Computed values

When CaCu5-type SrCu5 (+4.5% isotropic strain within the (0001) plane) is calculated with PBE, the average volume per atom is 17.2 Å^3/atom. Measurements on unstrained SrCu5 (P6/mmm) find a volume of 16.21 Å³/atom (diffraction).
We ran rVV10 on Hg2SSe (space group R-3m) and found that its average volume per atom is 23.8 Å^3/atom.
We ran MACE-MPA-0 (machine-learned potential) on MgAu4Sn (space group F-43m) and found that its average volume per atom is 20.7 Å^3/atom.
When ScGa2AlO6 (space group R3) is calculated with PBE, the average volume per atom is 10.2 Å^3/atom.
We ran CHGNet 0.3.0 (machine-learned potential) on CuPt-ordered InGaSb2 (space group R3m) and found that its average volume per atom is 33.1 Å^3/atom.
When ilmenite-type MgSnO3 (space group R-3) is calculated with PBE, the average volume per atom is 12.0 Å^3/atom.
When ZrSiTe (space group P4/nmm) (-0.5% biaxial strain in the (100) plane) is calculated with r2SCAN+rVV10, the average volume per atom is 22.5 Å^3/atom. Experimentally, unstrained ZrSiTe (P4/nmm) has a volume of 21.66 Å³/atom (295 K, diffraction).
When ordered In0.5Ga0.5P (space group P3m1) (+0.8% isotropic strain within the (0001) plane) is calculated with GFN1-xTB (tight binding), the average volume per atom is 24.4 Å^3/atom.
When Mg2CrMoO8 (space group Amm2) (under uniaxial strain of -2.25% in the [100] direction) is calculated with PBEsol, the average volume per atom is 12.4 Å^3/atom.
We ran PBE+D3 on ordered Sn0.5Ge0.5O2 (space group Cmmm) (under uniaxial strain of -1.2% in the [010] direction) and found that its average volume per atom is 11.1 Å^3/atom.
When LaBiSc2O6 (space group P-3m1) is calculated with PBE, the average volume per atom is 15.1 Å^3/atom.
When Na2CoAlO4 (space group C2/m) (-1.6% uniaxial strain along [001]) is calculated with PBEsol, the average volume per atom is 9.3 Å^3/atom.